Crystal	Space group	System	Functional	Remark	Result	lab value
ordered In₀.₇₅Ga₀.₂₅Se	P3m1	-	PET-OMAD-S+D3(BJ) (machine-learned potential)	without LO-TO splitting	top optical phonon 261 cm-1	-
CuNa₂P	Cmcm	-	PBEsol	-	hole mass (harmonic mean over directions) 0.562 m_e	-
hcp Pd	P63/mmc	-	WC+SOC	doubtful	mean Fermi velocity 2.421 10⁵ m/s	-
Ni₂OSe	P4/mmm	on the lattice of Ni2SO	PBEsol	-	density of states within about 0.2 eV of the Fermi level 0.774 states/eV per atom; mean Fermi velocity 5.028 10⁵ m/s; largest spin moment on one atom 0.000 μB	-
palladium diphosphide	C2/c	+1% biaxial strain in the (001) plane	LDA	doubtful: the gap is so narrow that the bands may be inverted	mean electron mass 0.18 m_e	-
Al₆As₆GaP	R3m	-	PBE	-	calculated smallest direct gap 1.341 eV	-
CrGe₃La	P6₃/mmc	spins ferromagnetic	r2SCAN	-	net moment 0.36 μB/atom	CrGe3La (hexagonal, P63/mmc): saturation moment per atom 0.25 μB
ordered Ta₅Ge₁.₅Si₁.₅	Fmm2	+2% uniaxial strain along [100], other dimensions held	PBE	-	density of states within about 0.4 eV of the Fermi level 0.391 states/eV per atom; energy relative to the unstrained cell 6.609 meV/atom; uniaxial stress, positive in tension 6.725 GPa	-
AgCuLa₂Si₂	P6̄m2	+0.8% uniaxial strain along [0001]	PBEsol	-	lattice constant a 4.236 Å; lattice constant c 8.469 Å; density 6.378 g/cm³; mean distance to the nearest neighbour 2.692 Å; shortest distance from Si to its first shell of neighbours 2.445 Å; longest distance from Si to its first shell of neighbours 2.445 Å	-
MnFeCo2	P2/m	+3% uniaxial strain along [100]	PBE	doubtful	density of states within about 0.2 eV of the Fermi level 0.964 states/eV per atom	-
Hf3NbO8	Pmm2	-1.5% uniaxial strain along [001]	PBE	-	longest distance from Nb to its first shell of neighbours 2.048 Å; mean transverse strain 0.153 %	-
N₂O₆Zn	Pa3̄	-3% biaxial strain in the (110) plane	PBEsol	-	volume 11.3 Å³/atom	-
ordered Sn₀.₂₅Si₀.₇₅	P3m1	on the lattice of GeSi3	PBEsol	-	density of states within about 0.2 eV of the Fermi level 0.128 states/eV per atom	-
cubic CaZrO3	Pm-3m	at 1.5 GPa	PBE0@PBE	-	calculated smallest direct gap 6.361 eV	-
Hf₃SSe₅	P3m1	-	PET-OMAD-S+D3(BJ) (machine-learned potential)	without LO-TO splitting	top optical phonon 308 cm-1	-
MnBi2Te4	-	sheet, +0.8% biaxial strain in its plane	PBE+U	-	electron affinity 3.94 eV	-